[r²SCAN] CrTi3C4 [R-3m, rhombohedral]: decomposition energy (negative if stable) = 36 meV per atom, DOS at the Fermi level = 0.20 per eV per atom
[r²SCAN] TaGaCs2Se5 [C2, monoclinic]: r2SCAN-calculated ε_inf = 5.92
[r²SCAN] CdAu6Pd [I4/mmm, tetragonal], (116) surface plane: specific surface energy = 0.97 J/m²
[r2SCAN, against HSE06's band edges] Cu3LiSiSe4 [Pnma, orthorhombic], hydrogen interstitial: donor level below the CBM = 1.07 eV, acceptor level above the VBM = 0.59 eV, depth of the defect's deepest level from the nearer band edge = 0.59 eV, H⁺ interstitial formation energy at the valence band edge = 1.09 eV
[r²SCAN] GaZnBa2AsO3 [P21/c, monoclinic]: ΔHf = -2.06 eV atom⁻¹
[r²SCAN] PtRb2H4 [P42/mnm, tetragonal]: compression modulus = 16 GPa
[HSE06] Ga2CuLiO4 [Pc, monoclinic]: average volume per atom = 11.4 Å^3/atom
[r²SCAN] ThSi3N [P-3m1, trigonal]: magnetization M = 0.00 Bohr magnetons per atom
[r²SCAN] Y5TaN6 [C2/m]: calculated density = 7.20 g/cc, decomposition energy (negative if stable) = 29 meV per atom, cohesive energy of the solid = 6.60 eV atom⁻¹, DOS at the Fermi level = 0.19 per eV per atom
[r²SCAN] TmHfN2 [I41/amd], (101) surface: electron work function = 2.38 eV
[HSE06] RuCd8Hg2LiS12 [P1, triclinic]: theoretical bandgap = 1.41 eV
[r²SCAN] Ni16Mo2Ta4Ge7 [I4/mmm, tetragonal], (112) surface plane, non-spin-polarized: specific surface energy = 2.00 J/m²
[r²SCAN] OsCoTaMg [F-43m, cubic], (331) surface plane: specific surface energy = 2.55 J/m²
[r²SCAN] Ti2Ni3Pd3 [P63/mmc], (0001) surface, no spin: specific surface energy = 1.96 J/m²
[r²SCAN] AgTi2C [Cmcm, orthorhombic]: ΔHf = -0.54 eV atom⁻¹
[r²SCAN] SnO5S [C2/c, monoclinic]: average volume per atom = 13.2 Å^3/atom
[HSE06] corundum-type Nb2Mg4O9: theoretical bandgap = 5.28 eV
[r2SCAN+rVV10] β-In2Se3 [R-3m, rhombohedral]: average volume per atom = 25.5 Å^3/atom [lab value: volume = 27.85 Å³/atom (diffraction)]
[r²SCAN] Li2KP [Pmmn, orthorhombic]: ΔHf = -0.66 eV atom⁻¹
[r²SCAN] NiCuBi2 [P-3m1], (10-13) surface, no spin: specific surface energy = 0.70 J/m²
[r2SCAN+rVV10] Ag3SbS4 [C2]: average volume per atom = 23.1 Å^3/atom
[r²SCAN] ZnH(OH) [Pnma], (031) surface: specific surface energy = 0.37 J/m²
[r²SCAN] Re3I5Cl4 [P21/m, monoclinic]: theoretical bandgap = 1.11 eV
[the study of adsorption in HSE06 (starting from r2SCAN's structures)] Cu2CaO4 [I41/a, tetragonal], (001) surface plane, slab: large: energy of adsorption of OH from the Heyd–Scuseria–Ernzerhof (HSE06) functional = 1.09 eV
[r²SCAN] HgAuMn [Amm2, orthorhombic]: largest atomic magnetic moment = 4.22 Bohr magnetons, Js = 0.00 T, absolute spin polarisation at the Fermi level = 8 %, ferromagnetic stabilization energy relative to the lowest competing magnetic order = -64 meV per magnetic atom
[r²SCAN] GaMo2N [P63/mmc, hexagonal], (10-10) surface plane: specific surface energy = 1.42 J/m²
[HSE06] MoSeS [P-3m1, trigonal]: theoretical minimum direct band gap = 2.03 eV, theoretical band gap in the presence of spin-orbit coupling = 1.21 eV [lab value: MoSeS (P3m1): optical gap = 1.78 eV (film, 1 layer, 0 K, photoluminescence of the neutral exciton)]
[r²SCAN] rock-salt MgO: calculated density = 3.60 g/cc, decomposition energy (negative if stable) = -1570 meV per atom, cohesive energy of the solid = 5.25 eV atom⁻¹ [lab value: density = 3.58 g/cm³ (magnesia), cohesive energy = 242 kcal/mol (heat of vaporization)]
[r²SCAN] ErV17B36 [P6/mmm], (0001) surface: specific surface energy = 2.55 J/m²
[r²SCAN] InMgBa [P4/nmm, tetragonal]: shear modulus μ = 16 GPa, Young's modulus = 41 GPa
[r²SCAN] perovskite BiSrO3: average volume per atom = 15.5 Å^3/atom [lab value: volume = 15.38 Å³/atom (diffraction)]
[r²SCAN] Ir24Ni11Sb [Pmmm, orthorhombic]: average volume per atom = 13.3 Å^3/atom